First-principles data

PET-OMat-S (machine-learned potential) gives Co₅Zr (F4̄3m) a longitudinal speed of sound in a polycrystal of 5.312 km/s, a transverse speed of sound in a polycrystal of 2.631 km/s and an elastic Debye temperature of 376.5 K. PET-MAD-S 1.6 (machine-learned potential) predicts that zinc-blende HgSe (F-43m) has a longitudinal speed of sound in a polycrystal of 2.839 km/s, a transverse speed of sound in a polycrystal of 1.273 km/s and an elastic Debye temperature of 137.9 K. Measurements on it find a Debye temperature of 151 K. MACE-MPA-0 (machine-learned potential) gives AgLaZn₂ (Fm3̄m) a longitudinal speed of sound in a polycrystal of 3.397 km/s, a transverse speed of sound in a polycrystal of 1.472 km/s and an elastic Debye temperature of 177.9 K. GFN1-xTB (tight binding) predicts that Ag4Cl2IBr (Ama2) has a longitudinal speed of sound in a polycrystal of 3.112 km/s, a transverse speed of sound in a polycrystal of 1.119 km/s and an elastic Debye temperature of 120.8 K. PBEsol gives Mn₅Pd₄ (Immm) (remark: not the ground state) a longitudinal speed of sound in a polycrystal of 4.624 km/s, a transverse speed of sound in a polycrystal of 2.429 km/s and an elastic Debye temperature of 334.5 K. PBEsol predicts that TaPt2Ni (I-4m2) has a longitudinal speed of sound in a polycrystal of 4.818 km/s, a transverse speed of sound in a polycrystal of 2.456 km/s and an elastic Debye temperature of 337.3 K. MACE-MPA-0 (machine-learned potential) predicts that Ru2FeAl (Fm-3m) (remark: not the ground state) has a longitudinal speed of sound in a polycrystal of 6.609 km/s, a transverse speed of sound in a polycrystal of 3.613 km/s and an elastic Debye temperature of 504.4 K. r2SCAN gives CaGd₃Se₄ (Cmmm) (remark: not the ground state) a longitudinal speed of sound in a polycrystal of 4.242 km/s, a transverse speed of sound in a polycrystal of 2.382 km/s and an elastic Debye temperature of 270.2 K. r2SCAN predicts that WRh3 (Pm-3m) has a longitudinal speed of sound in a polycrystal of 6.082 km/s, a transverse speed of sound in a polycrystal of 3.414 km/s and an elastic Debye temperature of 468.4 K. GFN1-xTB (tight binding) predicts that PtTi₇ (Fm3̄m) has a longitudinal speed of sound in a polycrystal of 6.102 km/s, a transverse speed of sound in a polycrystal of 3.081 km/s and an elastic Debye temperature of 394.9 K. r2SCAN predicts that CrHf₂Ni (P4/mmm) (same cell size and shape as Hf₂CrPt) has a longitudinal speed of sound in a polycrystal of 3.822 km/s, a transverse speed of sound in a polycrystal of 1.933 km/s and an elastic Debye temperature of 249.6 K. PET-OMat-S+D3(BJ) (machine-learned potential) gives TiMnRhGe (F-43m) a longitudinal speed of sound in a polycrystal of 6.445 km/s, a transverse speed of sound in a polycrystal of 3.603 km/s and an elastic Debye temperature of 508.7 K. PET-OMat-S (machine-learned potential) predicts that GeTe₂ (Pa3̄) (same cell size and shape as PbTe₂) has a longitudinal speed of sound in a polycrystal of 2.375 km/s, a transverse speed of sound in a polycrystal of 1.491 km/s and an elastic Debye temperature of 143.7 K. PET-OMAD-S+D3(BJ) (machine-learned potential) predicts that As₄IrRh₃Ti₄ (P4̄3m) has a longitudinal speed of sound in a polycrystal of 5.354 km/s, a transverse speed of sound in a polycrystal of 2.512 km/s and an elastic Debye temperature of 333.2 K. PET-OMat-S (machine-learned potential) gives Be3CdS4 (P-43m) (on the lattice of Be3ZnS4) a longitudinal speed of sound in a polycrystal of 6.662 km/s, a transverse speed of sound in a polycrystal of 3.171 km/s and an elastic Debye temperature of 422.9 K. MACE-MPA-0 (machine-learned potential) predicts that Fe₆In₂N (Fm3̄m) has a longitudinal speed of sound in a polycrystal of 5.390 km/s, a transverse speed of sound in a polycrystal of 2.769 km/s and an elastic Debye temperature of 397.9 K. PET-OMat-S (machine-learned potential) predicts that antifluorite Li2S (Fm-3m) has a longitudinal speed of sound in a polycrystal of 7.143 km/s, a transverse speed of sound in a polycrystal of 4.452 km/s and an elastic Debye temperature of 587.0 K. PET-OMAD-S (machine-learned potential) predicts that BaPRb (F4̄3m) has a longitudinal speed of sound in a polycrystal of 2.648 km/s, a transverse speed of sound in a polycrystal of 1.114 km/s and an elastic Debye temperature of 111.5 K. r2SCAN gives rock-salt PSc a longitudinal speed of sound in a polycrystal of 7.627 km/s, a transverse speed of sound in a polycrystal of 4.555 km/s and an elastic Debye temperature of 563.8 K. PBEsol gives MnPt₆Zn₅ (Immm) (remark: not the ground state) a longitudinal speed of sound in a polycrystal of 4.456 km/s, a transverse speed of sound in a polycrystal of 2.234 km/s and an elastic Debye temperature of 309.6 K. PBEsol predicts that GeLa₄PTe₂ (Imma) (ordered Imma structure with 62% unlike-atom pairs) has a longitudinal speed of sound in a polycrystal of 4.216 km/s, a transverse speed of sound in a polycrystal of 2.347 km/s and an elastic Debye temperature of 249.7 K. SevenNet-l3i5 (machine-learned potential) predicts that MoRb₄S₄ (P4̄3m) has a longitudinal speed of sound in a polycrystal of 2.050 km/s, a transverse speed of sound in a polycrystal of 1.036 km/s and an elastic Debye temperature of 105.7 K. r2SCAN predicts that MnRuZn4 (Immm) (remark: not the ground state) has a longitudinal speed of sound in a polycrystal of 5.247 km/s, a transverse speed of sound in a polycrystal of 2.937 km/s and an elastic Debye temperature of 406.5 K. SevenNet-l3i5 (machine-learned potential) gives Al₂Ca₆O (Fm3̄m) a longitudinal speed of sound in a polycrystal of 4.883 km/s, a transverse speed of sound in a polycrystal of 2.630 km/s and an elastic Debye temperature of 294.5 K. r2SCAN gives Al₅As₅InSb (Pmm2) a longitudinal speed of sound in a polycrystal of 5.393 km/s, a transverse speed of sound in a polycrystal of 3.062 km/s and an elastic Debye temperature of 347.9 K. HSE06 gives Br₃TlYb (Pm3̄m) (remark: doubtful: two programs disagree under PBEsol) a longitudinal speed of sound in a polycrystal of 2.599 km/s, a transverse speed of sound in a polycrystal of 1.404 km/s and an elastic Debye temperature of 141.8 K. vdW-DF2 gives cubic BaO₃Sn (Pm3̄m) (at a pressure of 2 GPa) a longitudinal speed of sound in a polycrystal of 6.030 km/s, a transverse speed of sound in a polycrystal of 3.590 km/s and an elastic Debye temperature of 478.1 K. In experiments on BaO3Sn (Pm-3m), the longitudinal speed of sound is 6.37 km/s (at 95% of full density, at room temperature, by ultrasonic pulse-echo, on a polycrystal). In experiments on BaO3Sn (Pm-3m) at ambient pressure, the Debye temperature is 522 K (ceramic, from elastic constants, 95% dense, ultrasonic pulse-echo). In experiments on BaO3Sn (cubic, Pm-3m), the transverse speed of sound is 3333 m/s (single crystal, 298 K, flux-grown). SevenNet-l3i5 (machine-learned potential) gives InSnV₆ (Pm3̄) a longitudinal speed of sound in a polycrystal of 5.254 km/s, a transverse speed of sound in a polycrystal of 2.130 km/s and an elastic Debye temperature of 288.3 K. PBEsol gives CoO₆PSr₂ (Fm3̄m) a longitudinal speed of sound in a polycrystal of 7.275 km/s, a transverse speed of sound in a polycrystal of 4.078 km/s and an elastic Debye temperature of 618.0 K. PBEsol gives B₄Mo₃V (P1̄) a longitudinal speed of sound in a polycrystal of 8.357 km/s, a transverse speed of sound in a polycrystal of 4.757 km/s and an elastic Debye temperature of 733.3 K. MACE-MPA-0 (machine-learned potential) gives PtW₃ (Pm3̄n) (same cell size and shape as Nb₃Pt) a longitudinal speed of sound in a polycrystal of 3.329 km/s, a transverse speed of sound in a polycrystal of 1.519 km/s and an elastic Debye temperature of 196.3 K. SevenNet-0 (machine-learned potential) gives GaMn₂Ti (Fm3̄m) (same cell size and shape as TiRu₂Ga) a longitudinal speed of sound in a polycrystal of 4.052 km/s, a transverse speed of sound in a polycrystal of 1.790 km/s and an elastic Debye temperature of 248.0 K.